Crystal & Space group & Method & Cell volume per atom [Å³/atom] & experimental value \\
\hline
As2Eu2O7 & C2/m, monoclinic & r2SCAN & 16.0 & - \\
Au7P10I & P-31m & r2SCAN & 20.9 & volume = 20.44 Å³/atom (diffraction) \\